We ran DFT (PBE) on tetragonal NbTiSr2O6 (P4/mmm) (-0.8% [100] uniaxial strain) and found that its density of states within about 0.2 eV of the Fermi level is 0.202 states/eV per atom, its energy relative to the unstrained cell is 0.857 meV/atom and its uniaxial stress, positive in tension is -2.434 GPa. We ran DFT-LDA on tetragonal TiRuSr2O6 (P4/mmm) ((001) in-plane biaxial strain of +0.8%) (remark: doubtful) and found that its largest spin moment on one atom is 0.068 μB. We ran DFT (PBEsol) on tetragonal ScYCaO4 (I4mm) and found that its mean electron mass is 0.43 m_e. When orthorhombic RbOH (Cmcm) is calculated with DFT (PBE), the volume is 18 Å³/atom. When half-Heusler ScAuSn (F-43m) (+3% uniaxial strain along [001]) is calculated with CHGNet 0.3.0+D3(BJ) (machine-learned potential), the energy relative to the unstrained cell is 0.566 meV/atom and the uniaxial stress, positive in tension is 0.294 GPa. When orthorhombic TiSiO4 (Cmmm) is calculated with DFT (PBEsol) (remark: doubtful), the static permittivity is 103. Experiment gives Ti0.5Si0.5O2 (alloy) a static permittivity of 23 (sol-gel film calcined at 600 C, 0.5 kHz to 13 MHz, approximate). When L12 Ag3Mg (Pm-3m) is calculated with EAM (force field), the volume is 18 Å³/atom. When it is measured, the volume is 17.34 Å³/atom (diffraction). When tetragonal Ni2NCl (P-4m2) is calculated with DFT (PBEsol), the density of states within about 0.2 eV of the Fermi level is 0.545 states/eV per atom, the mean Fermi velocity is 1.457 10⁵ m/s, the shear modulus (Hill average) is 26.92 GPa, the Young's modulus (Hill average) is 74.60 GPa, the elastic constant C11 is 177.4 GPa and the elastic constant C12 is 22.73 GPa. When Au2Na (Fd-3m) is calculated with DFT (PBEsol), the bulk modulus is 88 GPa. When rhombohedral MgCaSeTe (R3m) is calculated with LDA (VWN), the mean electron mass is 0.17 m_e. We ran DFT (PBEsol) on rhombohedral GdNaSSe (R3m) ((0001) in-plane biaxial strain of -1.5%) and found that its lattice constant a is 3.994 Å, its lattice constant c is 20.43 Å, its density is 5.141 g/cm³, its mean distance to the nearest neighbour is 2.813 Å, its shortest distance from Na to its first shell of neighbours is 2.921 Å and its longest distance from Na to its first shell of neighbours is 2.965 Å. We ran LAK on Fe2CoPtNi4 (Pmmm) and found that its computed band gap is 0.0 eV.